Computed values

According to r2SCAN+D3(BJ), a sheet of ordered GaSe0.25S0.75 in Cm (number of layers: 1) has a cleaving energy of 0.27 J m⁻².
According to DFT-PBEsol, a neutral Hf vacancy in HfN in P63/mmc (36-atom cell, N-rich) has a formation energy E_f of 0.17 eV.
At the DFT-PBE level, a neutral native oxygen interstitial in PbRe2O6 in R-3m (27-atom host supercell, chemical potentials taken from the elemental phases) shows a formation energy E_f of -0.52 eV.
According to DFT-r2SCAN, a neutral Sc vacancy (site 1 of 2) in YSc4N5 in C2/m (30-atom cell) (remark: doubtful: the moment doesn't fit the electron count, so bands are partly filled on this k-mesh) has a calculated widest band gap in the vicinity of the Fermi level of 0.826 eV and a calculated energy gap between occupied and unoccupied states of 0.000 eV.
At the MACE-MPA-0 (machine-learned potential) level, Ag2HgSiTe4 in I-42m shows a V/N of 32.8 Å³ per atom.
At the PBEsol+D3 level, a sheet of Sb2Te3 in Pnma (number of layers: 2) shows a calculated energy band gap of 0.55 eV. In experiments on bulk Sb2Te3 (layered quintuple-layer structure, R-3m), the band gap is 0.2 eV (scanning tunneling spectroscopy).
According to DFT-HSE06, As substituting for Se in a sheet of Sb2SeTe2 (under +1.2% of biaxial strain in its plane, 1 in 7) (remark: doubtful) has a total magnetization of the cell of 1 Bohr magnetons.
At the PET-OMat-S (machine-learned potential) level, Pb3C2Ge in C2221 shows a V/N of 23.4 Å³ per atom.